Relaxed structures from a DFT study of interstitial Ta in Sb2S3 (Pnma)

They can include metastable forms and reference structures, such as a clean host or a free molecule. Learned potentials proposed many of the starting structures, and made any amorphous part.

A periodic cell (S36Sb24Ta, charge +2, atomic moments summing to 0.6 μB), relaxed in r2SCAN+rVV10 with forces of up to 0.16 eV/Å left:
61
Lattice="0 0 -11.2231 0 -11.4668 0 -11.522 0 0" pbc="T T T"
Sb -7.659 -10.283 -11.187
Sb 0.001 -10.267 -11.169
Sb -9.535 -6.921 -10.459
Sb -5.726 -6.91 -10.403
Sb -1.866 -6.866 -10.387
S -5.629 -1.364 -10.378
S -1.979 -1.416 -10.198
S -9.386 -1.522 -10.119
S -9.561 -9.162 -9.441
S -5.703 -9.163 -9.423
S -1.89 -9.144 -9.447
Sb -7.399 -2.732 -9.304
Sb -0.64 -3.327 -9.122
Sb -3.823 -2.596 -9.095
S -11.462 -6.265 -8.683
S -7.641 -6.241 -8.692
S -3.795 -6.214 -8.666
Ta -10.021 -1.652 -7.745
S -7.754 -0.655 -7.575
S -0.241 -0.25 -7.457
S -3.967 -0.568 -7.393
Sb -7.626 -8.266 -7.151
Sb -11.472 -8.275 -7.075
Sb -3.784 -8.232 -7.138
S -9.706 -3.703 -6.766
S -5.822 -3.5 -6.53
S -1.953 -3.383 -6.509
S -9.532 -7.169 -5.853
S -5.722 -7.145 -5.886
S -1.852 -7.128 -5.861
Sb -5.921 -1.168 -5.721
Sb -2.194 -1.095 -5.612
Sb -7.717 -4.594 -4.909
Sb -3.911 -4.535 -4.879
Sb -9.71 -0.838 -4.872
Sb -0.081 -4.556 -4.803
S -11.484 -9.968 -4.529
S -7.704 -10.019 -4.547
S -3.825 -9.99 -4.523
S -7.798 -2.27 -3.916
S -3.904 -2.225 -3.889
S -0.001 -2.237 -3.785
Sb -9.571 -8.87 -3.225
Sb -5.749 -8.926 -3.234
Sb -1.943 -8.903 -3.195
S -5.819 -5.139 -3.133
S -1.927 -5.108 -3.052
S -9.645 -5.179 -3.042
S -5.739 -10.941 -1.751
S -1.873 -10.95 -1.731
S -9.571 -10.921 -1.721
Sb -9.574 -3.124 -1.656
Sb -5.725 -3.096 -1.63
Sb -1.978 -3.06 -1.553
S -11.493 -8.023 -0.968
S -7.63 -8.01 -0.966
S -3.807 -8.005 -1.049
S -7.62 -4.256 -0.37
S -3.858 -4.263 -0.361
S -0.006 -4.188 -0.284
Sb -3.818 -10.247 -0.013

A periodic cell (S36Sb24Ta, charge +2, atomic moments summing to 0.6 μB), relaxed in r2SCAN+rVV10 with forces of up to 0.14 eV/Å left:
61
Lattice="0 0 -11.2231 0 -11.4668 0 -11.522 0 0" pbc="T T T"
Sb -3.802 -10.276 -11.213
Sb -11.458 -10.205 -11.099
Sb -1.801 -6.835 -10.356
Sb -9.601 -6.821 -10.324
S -9.579 -1.534 -10.283
S -1.992 -1.497 -10.312
S -5.783 -1.518 -10.215
Sb -5.688 -6.913 -9.704
S -9.506 -9.093 -9.389
S -1.857 -9.1 -9.375
S -5.702 -9.261 -9.205
Sb -0.022 -2.553 -9.084
Sb -3.836 -2.562 -8.955
Sb -7.733 -2.658 -8.939
S -11.434 -6.212 -8.567
S -7.634 -6.198 -8.42
S -3.761 -6.203 -8.393
S -7.72 -0.627 -7.461
S -0.026 -0.53 -7.545
S -3.822 -0.524 -7.437
Sb -11.471 -8.352 -7.196
Sb -7.688 -8.476 -7.022
Sb -3.779 -8.411 -6.875
S -9.635 -3.563 -6.743
S -5.74 -3.428 -6.702
S -1.847 -3.452 -6.64
S -9.563 -7.245 -5.858
S -5.742 -7.249 -5.797
S -1.797 -7.201 -5.846
Sb -1.922 -1.111 -5.806
Sb -9.564 -1.111 -5.731
Sb -5.782 -1.207 -5.611
Sb -7.819 -4.562 -5.199
Sb -3.732 -4.531 -5.082
S -8.17 -10.353 -4.971
Sb -11.502 -4.659 -4.867
S -0.119 -10.105 -4.524
S -3.902 -9.822 -4.394
S -7.713 -2.337 -4.042
S -3.823 -2.302 -3.994
S -11.486 -2.438 -3.68
Sb -9.597 -9.034 -3.489
Sb -1.891 -8.843 -3.288
Sb -5.986 -8.61 -3.26
S -9.531 -5.342 -3.239
S -1.942 -5.292 -3.214
S -5.727 -5.064 -3.248
Sb -9.593 -3.32 -1.815
Sb -1.841 -3.26 -1.792
S -9.516 -10.886 -1.687
S -1.883 -10.821 -1.657
S -5.679 -10.734 -1.733
Sb -5.717 -3.057 -1.559
Ta -5.626 -6.457 -1.284
S -7.616 -7.856 -0.981
S -3.705 -7.864 -0.852
S -11.45 -7.891 -0.814
S -7.369 -4.565 -0.457
S -3.984 -4.509 -0.473
S -11.484 -4.314 -0.441
Sb -7.583 -10.271 -0.048

A periodic cell (S36Sb24Ta, charge +2, atomic moments summing to 1.7 μB), relaxed in r2SCAN+rVV10 with forces of up to 0.12 eV/Å left:
61
Lattice="0 0 -11.2231 0 -11.4668 0 -11.522 0 0" pbc="T T T"
Sb -7.671 -10.271 -11.191
Sb -0.02 -10.283 -11.172
Sb -9.549 -6.92 -10.455
Sb -5.733 -6.901 -10.414
Sb -1.89 -6.899 -10.438
S -5.656 -1.371 -10.332
S -9.427 -1.521 -10.116
S -2 -1.509 -10.118
S -5.723 -9.165 -9.451
S -1.911 -9.163 -9.468
S -9.581 -9.162 -9.428
Sb -7.436 -2.835 -9.417
Sb -0.487 -3.218 -9.061
Sb -3.921 -2.568 -8.966
S -11.508 -6.257 -8.701
S -7.647 -6.242 -8.7
S -3.812 -6.221 -8.691
Ta -9.829 -1.528 -7.696
S -7.673 -0.555 -7.508
S -0.195 -0.243 -7.494
S -3.957 -0.525 -7.388
Sb -7.646 -8.271 -7.152
Sb -11.495 -8.266 -7.097
Sb -3.799 -8.223 -7.13
S -9.654 -3.634 -6.737
S -1.946 -3.371 -6.61
S -5.798 -3.478 -6.501
S -9.552 -7.16 -5.874
S -5.733 -7.141 -5.887
S -1.871 -7.124 -5.861
Sb -5.842 -1.155 -5.654
Sb -2.059 -1.073 -5.706
Sb -7.743 -4.57 -4.951
Sb -3.933 -4.552 -4.829
Sb -0.069 -4.562 -4.836
Sb -9.689 -0.819 -4.797
S -7.73 -10.01 -4.558
S -11.485 -9.973 -4.542
S -3.845 -10 -4.529
S -7.785 -2.283 -3.854
S -3.862 -2.264 -3.821
S -0.035 -2.244 -3.808
Sb -9.589 -8.856 -3.222
Sb -5.761 -8.931 -3.248
Sb -1.953 -8.925 -3.199
S -9.651 -5.182 -3.072
S -5.826 -5.157 -3.133
S -1.891 -5.144 -3.05
S -5.764 -10.949 -1.754
S -1.889 -10.973 -1.731
S -9.592 -10.923 -1.734
Sb -9.625 -3.142 -1.665
Sb -5.65 -3.088 -1.702
Sb -1.981 -3.113 -1.54
S -3.822 -8.031 -1.062
S -11.509 -8.039 -0.974
S -7.663 -8.009 -0.98
S -7.658 -4.257 -0.391
S -3.867 -4.282 -0.353
S -0.008 -4.228 -0.267
Sb -3.837 -10.265 -0.011

A periodic cell (S36Sb24Ta, charge +1), relaxed in r2SCAN+rVV10 with forces of up to 0.35 eV/Å left:
61
Lattice="0 0 -11.2231 0 -11.4668 0 -11.522 0 0" pbc="T T T"
Sb -3.86 -10.396 -10.872
Sb -9.616 -6.941 -10.46
Sb -5.828 -6.945 -10.415
Sb -1.854 -6.93 -10.405
S -1.966 -1.551 -10.188
S -9.64 -1.486 -10.23
S -5.784 -1.54 -10.189
S -9.595 -9.281 -9.517
S -5.81 -9.247 -9.423
S -1.889 -9.217 -9.37
Sb -3.868 -2.699 -8.916
Sb -11.52 -2.59 -8.906
Sb -7.739 -2.588 -8.918
S -7.7 -6.352 -8.665
S -11.484 -6.346 -8.663
S -3.867 -6.317 -8.66
S -3.859 -0.642 -7.476
S -11.516 -0.557 -7.439
S -7.731 -0.561 -7.442
Sb -3.845 -8.431 -7.347
Sb -11.473 -8.434 -7.178
Sb -7.717 -8.414 -7.146
S -5.801 -3.479 -6.663
S -1.91 -3.486 -6.67
S -9.613 -3.473 -6.623
S -5.755 -7.229 -5.973
S -1.91 -7.22 -6.02
S -9.582 -7.234 -5.914
Sb -9.611 -1.201 -5.654
Sb -5.766 -1.192 -5.686
Sb -1.932 -1.203 -5.681
S -3.848 -10.255 -5
Sb -3.86 -4.508 -4.941
Sb -7.695 -4.571 -4.835
Sb -0.011 -4.571 -4.839
S -0.068 -10.036 -4.613
S -7.685 -10.007 -4.538
S -3.861 -2.249 -3.967
S -7.705 -2.297 -3.872
S -0.016 -2.298 -3.886
Sb -1.428 -8.056 -3.652
Sb -6.271 -8.038 -3.614
Sb -9.667 -8.872 -3.509
S -9.612 -5.229 -3.106
S -5.714 -5.124 -3.133
S -1.989 -5.129 -3.143
Ta -3.828 -9.712 -2.825
S -9.665 -10.925 -1.798
S -5.569 -10.944 -1.77
S -2.072 -10.925 -1.795
Sb -9.595 -3.202 -1.611
Sb -1.926 -3.156 -1.5
Sb -5.739 -3.134 -1.501
S -7.687 -8.044 -0.953
S -0.026 -8.023 -0.865
S -3.825 -8.152 -0.833
S -3.833 -4.353 -0.325
S -7.651 -4.32 -0.347
S -0.01 -4.339 -0.341
Sb -7.771 -10.328 -0.087
Sb -11.476 -10.334 -0.028

A periodic cell (S36Sb24Ta, charge -2, atomic moments summing to 0.6 μB), relaxed in r2SCAN+rVV10 with forces of up to 0.12 eV/Å left:
61
Lattice="0 0 -11.2231 0 -11.4668 0 -11.522 0 0" pbc="T T T"
Sb -6.937 -10.076 -11.22
Sb -5.989 -6.729 -10.931
Sb -9.652 -6.942 -10.466
Sb -1.846 -6.894 -10.485
Ta -4.41 -8.935 -10.386
S -5.86 -1.533 -10.095
S -1.972 -1.501 -10.088
S -9.686 -1.383 -10.117
S -2.043 -9.246 -9.684
S -9.613 -9.21 -9.587
S -3.945 -6.676 -9.006
S -7.654 -6.333 -8.876
Sb -7.825 -2.6 -8.857
S -0.008 -6.21 -8.781
Sb -3.891 -2.652 -8.828
Sb 0.001 -2.576 -8.844
S -5.602 -9.725 -8.457
Sb -7.623 -8.32 -7.254
S -7.785 -0.588 -7.339
S -3.825 -0.646 -7.316
S -0.042 -0.555 -7.331
Sb -3.774 -8.425 -6.99
Sb -0.024 -8.196 -6.998
S -5.824 -3.462 -6.578
S -9.65 -3.455 -6.507
S -1.931 -3.471 -6.53
S -5.713 -7.127 -6.008
S -9.642 -7.018 -5.964
S -1.817 -6.936 -5.823
Sb -9.662 -1.155 -5.558
Sb -5.815 -1.19 -5.622
Sb -1.919 -1.193 -5.538
Sb -0.061 -4.568 -4.781
S -7.758 -9.966 -4.731
S -3.889 -9.944 -4.656
S -0.059 -9.94 -4.736
Sb -7.758 -4.549 -4.745
Sb -3.873 -4.543 -4.737
S -7.712 -2.264 -3.812
S -3.897 -2.253 -3.831
S -0.06 -2.254 -3.827
Sb -9.657 -8.956 -3.387
Sb -5.804 -8.813 -3.359
Sb -2.014 -8.85 -3.22
S -9.634 -5.132 -3.001
S -5.799 -5.122 -3.015
S -1.969 -5.11 -2.999
S -5.854 -11.089 -2.163
S -9.617 -10.983 -1.95
S -1.874 -11.031 -2.029
Sb -5.772 -3.066 -1.465
Sb -9.671 -3.034 -1.55
S -3.953 -7.899 -1.371
Sb -1.953 -3.063 -1.443
S -7.713 -7.99 -1.279
S -0.018 -8.068 -1.121
Sb -3.906 -11.374 -0.523
S -3.84 -4.237 -0.258
S -0.004 -4.215 -0.269
S -7.787 -4.137 -0.297
Sb -11.273 -10.34 -0.173

A periodic cell (S36Sb24Ta, charge -4, atomic moments summing to 0.5 μB), relaxed in r2SCAN+rVV10 with forces of up to 0.13 eV/Å left:
61
Lattice="0 0 -11.2231 0 -11.4668 0 -11.522 0 0" pbc="T T T"
Sb -7.691 -10.13 -10.941
Sb -9.848 -6.759 -10.485
Sb -1.969 -6.941 -10.297
Sb -6.003 -6.774 -10.26
S -9.671 -1.541 -10.271
S -5.778 -1.605 -10.246
S -1.952 -1.437 -10.122
S -9.594 -9.297 -9.495
S -1.943 -9.184 -9.233
S -5.89 -8.984 -9.135
Sb -3.932 -2.728 -8.955
Sb -11.435 -2.704 -8.922
Sb -7.706 -2.691 -8.734
S -11.476 -6.354 -8.603
S -7.859 -6.157 -8.546
S -3.797 -6.206 -8.541
S -11.489 -0.553 -7.554
S -3.863 -0.594 -7.561
S -7.686 -0.488 -7.618
Sb -3.69 -8.356 -7.338
Sb -7.731 -8.308 -7.101
Sb -11.431 -8.501 -6.944
S -5.817 -3.461 -6.839
S -9.552 -3.404 -6.804
S -1.937 -3.473 -6.719
S -1.827 -7.385 -5.86
S -5.746 -7.183 -5.887
S -9.634 -7.132 -5.782
Sb -1.853 -1.214 -5.757
Sb -5.69 -1.144 -5.801
Sb -9.604 -1.065 -5.735
S -4.212 -10.288 -4.883
Sb -0.15 -4.591 -4.895
S -7.827 -10.17 -4.817
Sb -3.821 -4.953 -4.785
Sb -7.732 -4.493 -4.797
S -11.371 -10.086 -4.721
S -11.495 -2.248 -4.127
S -3.805 -1.922 -3.978
S -7.715 -2.235 -3.927
Sb -5.549 -8.586 -3.671
Sb -9.548 -8.972 -3.58
S -1.932 -4.99 -3.174
S -9.668 -5.169 -3.142
S -5.732 -5.208 -3.104
Sb -2.808 -8.395 -2.846
Ta -3.447 -11.24 -2.703
S -1.142 -0.029 -2.171
S -5.679 -10.988 -1.878
S -9.414 -10.892 -1.651
Sb -9.666 -3.234 -1.421
Sb -5.692 -3.142 -1.374
Sb -2.204 -2.208 -1.306
S -0.079 -8.053 -0.905
S -7.53 -7.971 -0.847
S -3.909 -8.064 -0.575
S -7.658 -4.369 -0.393
S -3.91 -4.346 -0.24
Sb -11.299 -10.372 -0.057
S -11.26 -4.528 -0.109
Sb -3.958 -10.562 -0.037

A periodic cell (S36Sb24Ta, charge -4, atomic moments summing to 0.6 μB), relaxed in r2SCAN+rVV10 with forces of up to 0.10 eV/Å left:
61
Lattice="0 0 -11.2231 0 -11.4668 0 -11.522 0 0" pbc="T T T"
Sb -0.136 -10.138 -11.212
Sb -3.785 -10.036 -11.177
S -3.747 -4.151 -11.02
S -1.073 -1.439 -10.924
Sb -5.846 -6.932 -10.535
Sb -9.607 -6.936 -10.371
S -9.43 -1.365 -10.274
S -6.095 -1.417 -10.167
Sb -1.935 -5.917 -10.056
S -1.917 -9.316 -9.488
S -5.705 -9.155 -9.466
Sb -3.526 -1.316 -9.479
S -9.671 -9.221 -9.446
Sb -0.544 -3.061 -9.122
Sb -7.829 -2.688 -8.898
S -7.719 -6.367 -8.699
S -11.279 -6.257 -8.496
S -4.189 -6.225 -8.503
Ta -3.272 -3.882 -8.513
S -0.108 -0.803 -7.438
S -7.887 -0.643 -7.443
Sb -0.044 -8.438 -7.275
S -3.656 -0.183 -7.269
S -5.423 -3.423 -7.163
Sb -7.662 -8.475 -7.123
Sb -3.847 -8.373 -7.013
S -9.721 -3.679 -6.51
S -2.024 -3.635 -6.507
S -1.887 -7.202 -5.997
S -9.575 -7.386 -5.924
S -5.833 -7.273 -5.851
Sb -5.588 -1.323 -5.785
Sb -9.615 -1.321 -5.702
Sb -1.78 -1.18 -5.6
S -7.734 -10.164 -4.692
Sb -7.647 -4.751 -4.725
Sb -11.344 -4.683 -4.737
S -0.053 -10.049 -4.532
S -3.889 -9.934 -4.52
Sb -3.977 -4.725 -4.533
S -7.548 -2.336 -4.194
S -3.998 -2.299 -3.957
S -0.096 -2.421 -3.806
Sb -9.592 -8.984 -3.428
Sb -5.793 -8.949 -3.258
Sb -1.87 -8.779 -3.102
S -9.456 -5.232 -3.106
S -2.174 -5.376 -2.991
S -5.89 -5.177 -2.889
S -9.54 -11.007 -1.849
S -5.825 -11.021 -1.812
S -1.966 -10.878 -1.787
Sb -1.94 -3.207 -1.438
S -3.959 -7.894 -1.258
S -0.017 -7.978 -1.216
Sb -6.236 -2.709 -1.241
Sb -9.144 -2.54 -1.209
S -7.711 -7.998 -0.973
S -0.175 -4.553 -0.372
Sb -7.725 -10.384 -0.15
S -7.733 -4.386 -0.111

A periodic cell (S36Sb24Ta, charge -4, atomic moments summing to 1.7 μB), relaxed in r2SCAN+rVV10:
61
Lattice="0 0 -11.2231 0 -11.4668 0 -11.522 0 0" pbc="T T T"
Sb -7.714 -10.137 -10.996
Sb -9.844 -6.759 -10.486
Sb -1.976 -6.93 -10.305
Sb -5.974 -6.786 -10.285
S -9.703 -1.523 -10.247
S -5.754 -1.531 -10.215
S -1.957 -1.424 -10.134
S -9.601 -9.298 -9.519
S -1.938 -9.161 -9.243
S -5.871 -8.996 -9.164
Sb -3.916 -2.695 -8.966
Sb -11.459 -2.705 -8.908
Sb -7.721 -2.652 -8.721
S -11.471 -6.335 -8.604
S -7.831 -6.158 -8.545
S -3.814 -6.217 -8.534
S -7.737 -0.471 -7.588
S -3.813 -0.584 -7.506
S -0.019 -0.564 -7.516
Sb -3.702 -8.39 -7.365
Sb -7.735 -8.304 -7.157
Sb -11.427 -8.488 -6.964
S -9.56 -3.402 -6.803
S -5.833 -3.412 -6.812
S -1.928 -3.508 -6.68
S -1.84 -7.391 -5.866
S -5.753 -7.246 -5.885
S -9.618 -7.129 -5.798
Sb -1.845 -1.246 -5.742
Sb -9.598 -1.084 -5.718
Sb -5.675 -1.146 -5.747
Sb -0.14 -4.623 -4.881
S -7.822 -10.158 -4.766
S -4.162 -10.228 -4.771
Sb -3.829 -5.079 -4.751
Sb -7.704 -4.5 -4.778
S -11.382 -10.062 -4.726
S -11.485 -2.307 -4.085
S -3.951 -2.031 -3.999
S -7.701 -2.216 -3.949
Sb -9.575 -8.932 -3.586
Sb -5.736 -8.57 -3.633
S -9.625 -5.172 -3.119
S -5.74 -5.187 -3.07
S -1.936 -5.08 -3.14
Sb -2.872 -8.431 -2.977
Ta -3.371 -11.435 -2.751
S -1.071 -0.053 -2.172
S -5.683 -10.95 -1.927
S -9.434 -10.864 -1.658
Sb -9.639 -3.224 -1.402
Sb -5.673 -3.06 -1.342
Sb -2.071 -2.25 -1.315
S -7.536 -7.962 -0.867
S -0.091 -8.006 -0.931
S -3.903 -7.995 -0.644
S -7.627 -4.328 -0.361
Sb -3.939 -10.531 -0.169
S -3.884 -4.279 -0.226
Sb -11.35 -10.343 -0.103
S -11.222 -4.527 -0.086

A periodic cell (S36Sb24Ta, charge +3), relaxed in r2SCAN+rVV10 with forces of up to 0.21 eV/Å left:
61
Lattice="0 0 -11.2231 0 -11.4668 0 -11.522 0 0" pbc="T T T"
Sb -7.553 -10.292 -11.157
Sb -0.087 -10.245 -11.149
Sb -9.553 -6.934 -10.464
Sb -5.739 -6.948 -10.44
Sb -1.9 -6.879 -10.426
S -5.741 -1.376 -10.295
S -9.414 -1.564 -10.209
S -1.981 -1.377 -10.215
S -1.873 -9.228 -9.559
S -5.778 -9.272 -9.529
S -9.586 -9.157 -9.425
Sb -7.441 -2.879 -9.39
Sb -3.744 -2.738 -9.181
Sb -0.711 -3.355 -9.141
S -11.514 -6.257 -8.731
S -7.626 -6.26 -8.731
S -3.83 -6.348 -8.734
Ta -9.882 -1.575 -7.87
S -3.895 -0.612 -7.364
S -7.864 -0.5 -7.395
S -0.101 -0.225 -7.405
Sb -7.657 -8.281 -7.161
Sb -11.474 -8.272 -7.084
Sb -3.802 -8.303 -6.997
S -9.69 -3.504 -6.639
S -5.846 -3.478 -6.52
S -1.886 -3.4 -6.432
S -9.543 -7.124 -5.908
S -5.722 -7.134 -5.893
S -1.892 -7.096 -5.881
Sb -5.792 -1.17 -5.694
Sb -2.118 -1.085 -5.627
Sb -7.706 -4.499 -4.869
Sb -3.902 -4.528 -4.857
Sb -0.071 -4.509 -4.778
S -7.725 -9.953 -4.622
S -11.512 -9.881 -4.605
S -3.837 -9.95 -4.527
Sb -9.627 -0.592 -4.428
S -3.902 -2.186 -3.901
S -7.713 -2.239 -3.74
S -11.513 -2.261 -3.625
Sb -5.767 -8.893 -3.211
Sb -1.944 -8.851 -3.195
Sb -9.588 -8.798 -3.236
S -5.795 -5.111 -3.096
S -1.969 -5.097 -3.051
S -9.615 -5.219 -2.994
S -9.601 -11.078 -2.047
S -5.762 -10.968 -1.796
S -1.878 -10.948 -1.785
Sb -9.616 -3.179 -1.644
Sb -5.72 -3.06 -1.606
Sb -1.972 -3.04 -1.56
S -3.834 -8.057 -1.101
S -11.466 -8.054 -1.036
S -7.695 -8.071 -1.038
S -7.565 -4.313 -0.34
S -3.837 -4.254 -0.302
S -0.083 -4.233 -0.284
Sb -3.81 -10.329 -0.103

A periodic cell (S36Sb24Ta, charge +1), relaxed in r2SCAN+rVV10 with forces of up to 0.16 eV/Å left:
61
Lattice="0 0 -11.2231 0 -11.4668 0 -11.522 0 0" pbc="T T T"
Sb -7.656 -10.255 -11.19
Sb -11.519 -10.245 -11.158
Sb -3.821 -10.218 -11.217
Sb -9.534 -6.903 -10.413
Sb -5.716 -6.89 -10.389
Sb -1.865 -6.844 -10.378
S -5.63 -1.347 -10.398
S -1.968 -1.423 -10.202
S -9.398 -1.532 -10.068
S -9.557 -9.156 -9.415
S -5.714 -9.143 -9.4
S -1.877 -9.115 -9.411
Sb -7.39 -2.715 -9.301
Sb -0.678 -3.379 -9.13
Sb -3.826 -2.602 -9.138
S -11.456 -6.28 -8.646
S -7.639 -6.245 -8.649
S -3.798 -6.208 -8.647
Ta -10.063 -1.724 -7.694
S -7.766 -0.7 -7.552
S -0.268 -0.263 -7.488
S -3.982 -0.57 -7.403
Sb -11.484 -8.313 -7.063
Sb -7.62 -8.286 -7.133
Sb -3.782 -8.246 -7.141
S -9.692 -3.85 -6.831
S -5.799 -3.514 -6.53
S -1.953 -3.383 -6.529
S -5.711 -7.144 -5.884
S -1.861 -7.127 -5.868
S -9.535 -7.224 -5.821
Sb -5.951 -1.179 -5.714
Sb -2.18 -1.077 -5.669
Sb -7.753 -4.637 -5.004
Sb -3.926 -4.539 -4.863
Sb -9.698 -0.879 -4.948
Sb -0.069 -4.57 -4.844
S -7.631 -9.99 -4.498
S -3.83 -9.966 -4.512
S -0.029 -9.942 -4.488
S -7.833 -2.318 -3.991
S -3.876 -2.242 -3.87
S -11.497 -2.262 -3.826
Sb -9.567 -8.89 -3.223
Sb -5.731 -8.84 -3.244
Sb -1.945 -8.841 -3.217
S -9.635 -5.193 -3.073
S -5.828 -5.132 -3.142
S -1.903 -5.113 -3.059
S -9.575 -10.915 -1.685
S -5.72 -10.869 -1.739
S -1.884 -10.887 -1.716
Sb -9.57 -3.132 -1.693
Sb -5.733 -3.094 -1.663
Sb -1.954 -3.063 -1.589
S -3.804 -7.948 -0.952
S -11.487 -7.994 -0.939
S -7.639 -7.982 -0.95
S -7.62 -4.25 -0.373
S -3.854 -4.241 -0.377
S -11.507 -4.194 -0.303

A periodic cell (S36Sb24Ta, charge +1, atomic moments summing to 1.1 μB), relaxed in r2SCAN+rVV10 with forces of up to 0.13 eV/Å left:
61
Lattice="0 0 -11.2231 0 -11.4668 0 -11.522 0 0" pbc="T T T"
Sb -7.662 -10.279 -11.189
Sb -0.005 -10.261 -11.172
Sb -9.532 -6.912 -10.429
Sb -5.722 -6.898 -10.404
Sb -1.863 -6.857 -10.396
S -5.608 -1.342 -10.398
S -1.966 -1.405 -10.201
S -9.395 -1.546 -10.149
S -9.559 -9.169 -9.428
S -5.707 -9.153 -9.423
S -1.888 -9.133 -9.446
Sb -7.382 -2.718 -9.336
Sb -0.639 -3.292 -9.085
Sb -3.824 -2.586 -9.118
S -11.462 -6.272 -8.667
S -7.64 -6.246 -8.673
S -3.797 -6.212 -8.665
Ta -10.021 -1.65 -7.773
S -7.76 -0.677 -7.566
S -0.27 -0.244 -7.464
S -3.949 -0.56 -7.405
Sb -7.626 -8.287 -7.154
Sb -11.474 -8.29 -7.08
Sb -3.784 -8.234 -7.136
S -9.7 -3.714 -6.755
S -5.788 -3.515 -6.519
S -1.973 -3.382 -6.491
S -9.527 -7.191 -5.852
S -5.722 -7.154 -5.889
S -1.85 -7.124 -5.861
Sb -5.888 -1.178 -5.735
Sb -2.135 -1.07 -5.654
Sb -7.756 -4.593 -4.941
Sb -9.73 -0.901 -4.905
Sb -0.077 -4.565 -4.824
Sb -3.933 -4.539 -4.836
S -11.491 -9.961 -4.517
S -7.697 -10.022 -4.536
S -3.831 -9.978 -4.521
S -7.799 -2.276 -3.933
S -3.913 -2.261 -3.801
S -0.032 -2.241 -3.792
Sb -5.757 -8.897 -3.256
Sb -9.567 -8.862 -3.226
Sb -1.941 -8.882 -3.211
S -9.637 -5.181 -3.052
S -5.852 -5.162 -3.127
S -1.911 -5.136 -3.028
S -5.735 -10.912 -1.756
S -9.575 -10.916 -1.72
S -1.879 -10.93 -1.733
Sb -5.704 -3.098 -1.691
Sb -9.582 -3.141 -1.607
Sb -1.965 -3.082 -1.564
S -11.493 -8.012 -0.962
S -7.637 -8.004 -0.958
S -3.802 -7.979 -1.026
S -7.649 -4.267 -0.354
S -3.861 -4.245 -0.357
S -11.518 -4.196 -0.262
Sb -3.82 -10.233 -0.015

A periodic cell (S36Sb24Ta, charge +3), relaxed in r2SCAN+rVV10 with forces of up to 0.20 eV/Å left:
61
Lattice="0 0 -11.2231 0 -11.4668 0 -11.522 0 0" pbc="T T T"
Sb -0.005 -10.258 -11.19
Sb -9.552 -6.925 -10.506
Sb -5.796 -6.884 -10.474
Sb -1.906 -6.895 -10.508
S -5.776 -1.438 -10.156
S -9.561 -1.519 -10.081
S -2.078 -1.376 -10.1
S -9.597 -9.175 -9.486
S -1.935 -9.169 -9.491
S -5.688 -9.101 -9.329
Sb -3.918 -2.631 -8.892
Sb -7.663 -2.689 -8.835
S -11.495 -6.277 -8.691
S -7.715 -6.249 -8.717
S -3.805 -6.175 -8.729
Sb -11.475 -2.652 -8.632
Sb -3.944 -8.258 -7.418
S -7.563 -0.58 -7.401
S -0.067 -0.532 -7.431
Sb -11.497 -8.39 -7.306
S -3.808 -0.633 -7.318
Sb -7.657 -8.321 -7.249
S -9.64 -3.387 -6.848
S -1.959 -3.531 -6.625
S -5.732 -3.535 -6.496
S -5.77 -7.211 -5.974
S -9.614 -7.309 -5.905
S -1.781 -7.195 -5.922
Sb -9.501 -1.154 -5.724
Sb -0.367 -5.139 -5.494
Sb -5.72 -1.17 -5.54
Sb -1.946 -1.234 -5.531
Sb -7.652 -4.607 -4.805
Sb -4.06 -4.564 -4.78
S -7.704 -10.085 -4.624
S -0.041 -10.1 -4.591
S -3.828 -10.027 -4.597
S -7.768 -2.28 -4.01
S -3.809 -2.289 -3.874
S -11.382 -2.249 -3.829
Sb -9.632 -8.909 -3.52
Sb -5.76 -8.928 -3.381
Sb -1.925 -8.936 -3.302
S -1.555 -5.27 -3.202
S -5.862 -5.12 -3.087
S -9.434 -5.472 -2.949
Ta -11.139 -4.077 -2.475
S -9.606 -10.951 -1.767
S -5.766 -10.95 -1.834
S -1.926 -10.949 -1.756
Sb -5.869 -2.946 -1.229
Sb -8.911 -2.304 -1.235
S -3.851 -7.977 -1.064
S -11.521 -8.041 -1.011
S -7.634 -8.02 -0.968
Sb -2.138 -2.704 -1.016
S -3.844 -4.285 -0.259
Sb -7.702 -10.354 -0.164
S -7.611 -4.306 -0.163
S -0.268 -4.202 -0.209
Sb -3.827 -10.243 -0.088

A periodic cell (S36Sb24Ta, charge +2, atomic moments summing to 0.6 μB), relaxed in r2SCAN+rVV10 with forces of up to 0.12 eV/Å left:
61
Lattice="0 0 -11.2231 0 -11.4668 0 -11.522 0 0" pbc="T T T"
Sb -7.697 -10.253 -11.204
Sb -5.641 -6.919 -10.807
Sb -9.735 -6.924 -10.682
S -5.282 -1.115 -10.55
Sb -1.962 -6.812 -10.471
S -1.828 -1.375 -10.097
S -9.564 -1.662 -9.954
S -9.641 -9.149 -9.572
S -5.753 -9.127 -9.63
S -1.955 -9.028 -9.283
Sb -3.864 -2.435 -9.055
Sb -7.474 -2.831 -8.87
Sb -0.057 -2.648 -8.85
S -7.707 -6.392 -8.837
S -11.506 -6.163 -8.806
S -3.908 -6.113 -8.839
Sb -0.065 -8.205 -7.392
Sb -3.85 -8.122 -7.384
S -7.755 -0.731 -7.314
S -0.03 -0.656 -7.253
S -3.916 -0.599 -7.267
Sb -7.694 -8.408 -7.172
Ta -7.802 -5 -6.886
S -9.716 -3.598 -6.457
S -5.814 -3.617 -6.513
S -1.971 -3.583 -6.41
S -9.407 -6.962 -6.061
S -6.018 -6.911 -6.062
S -1.939 -7.153 -6.025
Sb -9.647 -1.177 -5.575
Sb -5.881 -1.207 -5.62
Sb -1.988 -1.269 -5.471
S 0.001 -9.968 -4.687
S -3.931 -9.927 -4.658
Sb -3.794 -4.658 -4.701
Sb -0.071 -4.635 -4.719
S -7.714 -9.976 -4.584
Sb -7.712 -4.554 -4.084
S -3.91 -2.378 -3.773
S -0.046 -2.365 -3.767
S -7.719 -2.198 -3.593
Sb -1.962 -8.914 -3.461
Sb -9.653 -8.926 -3.336
Sb -5.77 -8.829 -3.303
S -1.953 -5.24 -2.935
S -5.769 -5.267 -2.8
S -9.646 -5.228 -2.764
S -1.92 -10.948 -1.915
S -9.655 -10.955 -1.805
S -5.75 -10.865 -1.83
Sb -1.909 -3.113 -1.556
Sb -5.692 -2.989 -1.387
Sb -9.605 -3.039 -1.231
S -7.72 -8.037 -1.083
S -3.819 -7.912 -1.121
S -0.08 -8.017 -1.025
Sb -0.041 -10.348 -0.169
S -0.053 -4.27 -0.216
S -7.652 -4.211 -0.152
S -3.812 -4.232 -0.245
Sb -3.909 -10.365 -0.105
